Simulation summary

NiWO₄ (space group P2/c, #13)
functional: AM05
μ_spin(Ni): 1.41 μB
experiment: ordered moment = 2.25 μB (for Ni, by neutron diffraction, on a single crystal)